First-principles data

rhombohedral bismuth triiodide (space group R-3, #148) by B3LYP (remark: it relaxed far from the starting structure) → calculated bandgap 3.6 eV; vs observed: band gap 1.69 eV (optical absorption)
chalcopyrite CuGaS2 (space group I-42d) by r2SCAN0 → calculated bandgap 3.2 eV; vs observed: band gap 2.48 eV (chalcopyrite, polycrystal, 300 K, direct, photoacoustic spectroscopy)